Calculated properties

crystal; symmetry; case; theory; remark; result; experiment
SnGeSeTe (112̄0); R3m; film thickness 6.3 Å; DFT-PBEsol; -; calculated electronic band gap 0.33 eV; -
Sr₃CdF₈; Pm3̄m; -; DFT-PBEsol; -; bulk modulus K 81 GPa; -
GeSi₃; Cmcm; Siᵢ×, supercell of 32 atoms, under silicon-rich conditions; PET-MAD-S 1.6 (machine-learned potential); -; E_f 3.86 eV; -
CaCu5-type YNi₅; -; -; DFT-PBE; -; cell volume per atom 13.8 Å³ per atom; volume 13.58 Å³/atom (diffraction)
AgI; I4̄m2; Se_I, +3% biaxial strain in the (001) plane, 1/16 doping; revPBE; doubtful; "total spin magnetic moment of the cell 0.001 Bohr magnetons; max. atomic spin moment ms 0.000 Bohr magnetons"; -
B2 CoAl; Pm-3m; (110) surface, 4.0 Å film; DFT-r2SCAN; -; work function Φ 4.76 eV; -
HfTaC2; R-3m; (11-20) surface, 4.8 Å film; DFT-r2SCAN; -; D(E) averaged from about 0.2 eV below to about 0.2 eV above EF 0.388 states/eV per atom; -
PbGe (110); F4̄3m; film thickness 6.8 Å; DFT (LDA); -; surface energy 0.73 J/m2; -
SmScIr₄; F4̄3m; Fe_Ir, Fe doping level: 25%; DFT-PBEsol; -; "a-axis length 7.354 Å; average distance from the dopant site to its 6 nearest neighbors 2.521 Å; relative variation of the volume per atom -3.922 %"; -
Ba₂AlNbO₆; P4/mmm; -; rSCAN; doubtful; hole effective mass (harmonic mean over directions) 1.532 m_e; -
hexagonal close-packed Y (101̄0); -; film thickness 12.5 Å; DFT-r2SCAN; -; work function Φ 3.43 eV; Y (hcp, P63/mmc): work function 3.1 eV (polycrystal)
NiCu₅ (010); C2/m; film thickness 15.1 Å; DFT (LDA); -; work function Φ 4.80 eV; -